{"compound": "HfPtSi4", "space_group": "Amm2", "system": "at 4 GPa", "method": "BLYP", "density of states N(E) averaged over approximately EF ± 0.2 eV [states/eV per atom]": 0.458}
{"compound": "Pb6PAs3", "space_group": "R-3m", "system": "+1% biaxial strain in the (0001) plane", "method": "LAK", "theoretical VBM–CBM gap [eV]": 0.00}
{"compound": "Ge2SnMgO4", "space_group": "P4mm", "system": "at 1.5 GPa", "method": "LDA", "cell volume per atom [Å³ per atom]": 13.9}
{"compound": "VNb2GeSi5", "space_group": "I4mm", "method": "PW91", "heat of formation [eV per atom]": -0.34}
{"compound": "Sb2SeTe2", "system": "freestanding sheet, +1.5% uniaxial strain along a shortest lattice vector, other dimensions held", "method": "PBEsol", "remark": "doubtful", "VBM depth below vacuum [eV]": 4.98}
{"compound": "Li4PCl", "space_group": "R-3m", "method": "PBEsol", "remark": "without LO-TO splitting", "highest Γ-point phonon frequency [cm⁻¹]": 479}
{"compound": "Zn2SbBr", "space_group": "R3m", "method": "PBEsol+D3(BJ)", "remark": "doubtful: it includes the strain energy of another functional's geometry", "heat of formation [eV per atom]": -0.15}
{"compound": "ZrP", "space_group": "Fm-3m", "system": "at 7.5 GPa", "method": "LDA", "cell volume per atom [Å³ per atom]": 16.8, "observed": "ZrP (Fm-3m) at ambient pressure: volume 18.30 Å³/atom (diffraction)"}